Formula & Symmetry & Case & Method & V/N [Å^3/atom] & expt. \\
\hline
Ru$_{2}$LaSi & Cmcm & at 4 gigapascals & r2SCAN meta-GGA & 18.5 & - \\
ZnRh$_{3}$ & Imm2 & biaxial ε$_{∥}$ = -1.5%, (100) plane & GGA-PBEsol & 13.2 & - \\
Li2HfF6 & P-31m & - & PET-OMAD-S (machine-learned potential) & 10.9 & volume = 11.06 Å³/atom (293 K, diffraction) \\
Co$_{3}$MoW$_{2}$ & Pmm2 & - & HSE06 hybrid DFT & 12.8 & - \\
InIr$_{2}$U$_{2}$ & P4/mbm & - & GGA-PBEsol & 20.0 & - \\
AuPdV$_{2}$ & P4/mmm & - & r2SCAN meta-GGA & 14.5 & - \\
ZrHf$_{3}$O$_{8}$ & P-4m2 & - & SevenNet-l3i5 (machine-learned potential) & 11.4 & - \\
C12H12Br2Cl2CuN2 & P-1 & - & rVV10 & 11.9 & volume = 12.40 Å³/atom (111 K, diffraction) \\